First-principles data

MACE-MPA-0 (machine-learned potential) gives WRe4Al (space group #216) a volume of 15.6 Å³ per atom.

GGA-PBEsol gives InGaAs2 (space group #156) (superlattice with 3/3 periodicity) a volume of 25.5 Å³ per atom.

r²SCAN gives MgSiO3 post-perovskite (space group #63) a volume of 8.1 Å³ per atom. In the lab, MgSiO3 (Pbca) shows a volume of 10.43 Å³/atom (diffraction).

GGA-PBEsol gives CaO a volume of 13.5 Å³ per atom. Experimentally, CaO (Fm-3m) has a volume of 13.92 Å³/atom (300 K, diffraction).